Computed values

crystal & space group & system & functional & remark & highest zone-center phonon [cm-1] & observed \\
\hline
rock-salt yttrium monosulfide & - & - & PBE & without LO-TO splitting & 282 & - \\
beta′-CuZn & - & -1% biaxial strain in the (111) plane & PBEsol & without LO-TO splitting & 222 & - \\
VAlNAs & P3m1 & - & PBEsol & without LO-TO splitting & 599 & - \\
L10 AuCu & P4/mmm & at 3 GPa & PBEsol & without LO-TO splitting & 213 & - \\
B1 zinc oxide & - & at 3 GPa & PBEsol & without LO-TO splitting & 252 & ZnO (P63mc) at ambient pressure: highest zone-centre phonon = 551.7 cm⁻¹ (single crystal, 10 K, inelastic neutron scattering) \\
NbTiN2 & P-6m2 & - & MACE-MPA-0 (machine-learned potential) & without LO-TO splitting & 629 & - \\
In2AlAs2Sb & I-4m2 & - & PBEsol & without LO-TO splitting & 322 & - \\
ScInGaN3 & P3m1 & - & PBEsol & without LO-TO splitting & 619 & - \\
K2CaC2O6 & R-3m & - & PBEsol & without LO-TO splitting & 1419 & highest zone-centre phonon = 1401 cm⁻¹ (Raman spectroscopy) \\
AlB2-type NbB2 & P6/mmm & - & PET-OMAD-S (machine-learned potential) & without LO-TO splitting & 764 & - \\
germanium dioxide (GeO2) & I41/amd & - & PET-OMAD-S (machine-learned potential) & without LO-TO splitting & 790 & GeO2 (rutile, P42/mnm): highest zone-centre phonon = 870 cm⁻¹ (single crystal, B2g, Raman) \\
RhPtTi2 & P4/mmm & - & PBEsol & without LO-TO splitting & 308 & - \\
TiAgGa2 & P3m1 & - & MACE-MPA-0 (machine-learned potential) & without LO-TO splitting & 218 & - \\
HfTi2C3 & I4/mmm & - & r2SCAN & without LO-TO splitting & 686 & - \\
niccolite (nickel arsenide) & - & - & PET-OMAD-S (machine-learned potential) & without LO-TO splitting & 295 & - \\
magnesium sulfide (MgS) & P63mc & - & PBEsol & without LO-TO splitting & 394 & MgS (Fm-3m): highest zone-centre phonon = 240 cm⁻¹ (infrared spectroscopy) \\